Simulation summary

- MgCdTe2 (R3m): DFT (PBEsol) lattice parameter a 4.576 Å, c lattice constant 22.34 Å, density 4.819 g/cm³, mean nearest-neighbour distance 2.794 Å, average distance from Cd to its 4 nearest neighbors 2.810 Å
- CaCdCl$_{4}$ (#12): PBE+D3(BJ) computed minimum direct energy gap 3.793 eV
- AuInTe$_{2}$ (#160), antimony replacing tellurium (next to 3 Au and 1 In), 1 of 14 replaced: DFT (PBEsol) (remark: doubtful) mean density of states in a window of roughly ±0.4 eV centred on E$_{F}$ 0.208 states/eV per atom
- Mn$_{2}$Sb (#129): DFT (PBEsol) (remark: not the ground state) heat of formation 0.12 eV per atom [measured: formation enthalpy = -7.8 kcal/mol (298 K)]
- NbW$_{2}$MoSe$_{8}$ (#25): rSCAN mean density of states in a window of roughly ±0.4 eV centred on E$_{F}$ 0.246 states/eV per atom
- Si$_{5}$Ge$_{2}$CSn$_{2}$ (#44): DFT (PBE) (remark: doubtful: it includes the strain energy of another functional's geometry) energy relative to the composition-weighted average of Si$_{5}$Ge$_{3}$Sn$_{2}$ and Si$_{5}$C$_{3}$Sn$_{2}$ in their Imm2 forms 1.835 meV/atom
- MoCo$_{2}$ (#227): DFT (PBE) mean density of states in a window of roughly ±0.4 eV centred on E$_{F}$ 1.569 states/eV per atom, degree of spin polarisation around E$_{F}$ -20.17 %, maximum spin magnetic moment on a single atom 0.846 Bohr magnetons
- SnC (#156): DFT (PBEsol) lattice parameter a 3.541 Å, c lattice constant 9.017 Å, density 6.652 g/cm³, mean nearest-neighbour distance 1.973 Å, closest atom–atom distance 1.546 Å
- Co$_{2}$Sb (#129), neutral antimony on the cobalt site (12-fold site), supercell of 24 atoms: DFT (PBEsol) average outward displacement of the defect's nearest neighbors 0.076 Å, maximum change in position of a host atom 0.215 Å
- WMoTe$_{4}$ (#31), 2D slab, 2 layers thick: PBE+D3(BJ) mean nearest-neighbour distance 2.740 Å, separation of the outermost nuclei along the surface normal 10.98 Å, avg. interlayer spacing 6.824 Å
- Cd$_{2}$SiGeO$_{6}$ (#148): DFT (PBE) mean atomic volume 10.3 Å3/atom
- Zn$_{2}$Ge$_{2}$As$_{3}$P (#5): r2SCAN meta-GGA heat of formation -0.24 eV per atom
- tetragonal GeO$_{2}$: PET-OMAD-S (machine-learned potential) mean atomic volume 9.4 Å3/atom [measured: volume = 9.26 Å³/atom (diffraction)]
- TiSiO$_{4}$(100) surface (#65), 12.6 Å thick layer: r2SCAN meta-GGA CBM depth below vacuum 6.25 eV
- Hf$_{2}$CN (#166), tin replacing hafnium, Sn doping level: 7.14%: DFT (PBE) mean density of states in a window of roughly ±0.4 eV centred on E$_{F}$ 0.231 states/eV per atom
- In$_{5}$P$_{3}$Sb$_{2}$ (#8): r2SCAN meta-GGA lattice parameter a 7.524 Å, lattice parameter b 21.89 Å, c lattice constant 4.348 Å
- InCl(001) surface (#63), 9.0 Å thick layer: DFT (PBE) computed band gap E$_{g}$ 1.95 eV
- PdSeO$_{3}$ (#11), 2D slab, 2 layers thick: rev-vdW-DF2 harmonic mean of the directional hole effective masses 1.827 m_e
- AlTaO$_{4}$(001) surface (#12), 6.2 Å thick layer: DFT (PBEsol) CBM depth below vacuum 2.58 eV
- In$_{4}$Al$_{2}$P$_{3}$As$_{3}$ (#8): DFT (PBE) CBM effective mass 0.05 m_e
- AuIn$_{2}$Sb$_{2}$(001) surface (#13), 5.7 Å thick layer: DFT (PBEsol) vacuum work function 3.97 eV
- CuMnSe2 (R-3m), (11-20) surface, 5.6 Å film: DFT (PBE) specific surface energy 0.60 J m⁻²
- W$_{2}$Cr$_{2}$CN (#99), neutral chromium on the tungsten site (next to 1 C and 4 N), supercell of 24 atoms: DFT (PBE) average outward displacement of the defect's nearest neighbors -0.028 Å, maximum change in position of a host atom 0.047 Å
- RuNiSi$_{4}$(101) surface (#123), 9.5 Å thick layer: r2SCAN meta-GGA mean nearest-neighbour distance 2.327 Å, separation of the film's two opposite outermost atomic planes 7.710 Å, closest atom–atom distance 2.275 Å
- Pt$_{5}$NiGe$_{3}$Si (#38), tin replacing germanium (7-fold site), 1 of 9 replaced: PET-MAD-S 1.6 (machine-learned potential) substitution energy 0.23 eV
- HfZr$_{2}$N$_{3}$(010) surface (#71), 4.5 Å thick layer: r2SCAN meta-GGA mean density of states in a window of roughly ±0.2 eV centred on E$_{F}$ 0.398 states/eV per atom
- theta-TaN(11-20) surface (#187), 4.4 Å thick layer: DFT (PBEsol) specific surface energy 3.54 J m⁻²
- Sb$_{4}$Se$_{3}$Te$_{3}$ (#2), tin replacing antimony (site 2 of 2), 1 of 12 replaced: DFT-LDA (remark: doubtful: it includes the strain energy of another functional's geometry) substitution energy -0.24 eV
- In$_{2}$Te$_{5}$ (#36), 2D slab, 2 layers thick: rev-vdW-DF2 computed minimum direct energy gap 1.067 eV
- RhCo2 (P-3m1): DFT (PBE) lattice parameter a 2.612 Å, c lattice constant 6.263 Å, density 9.905 g/cm³, mean nearest-neighbour distance 2.514 Å, closest atom–atom distance 2.465 Å
- Sc4AlInN6 (C2), C substituting for N (site 1 of 3), 1 in 24: DFT (PBE) (remark: doubtful) net μ$_{spin}$ per cell 0.486 Bohr magnetons, maximum spin magnetic moment on a single atom 0.125 Bohr magnetons
- LiAgCl2 (R3m), O substituting for Cl (next to 1 Ag and 3 Li), 1 in 14: DFT (PBEsol) net μ$_{spin}$ per cell 0.982 Bohr magnetons, maximum spin magnetic moment on a single atom 0.185 Bohr magnetons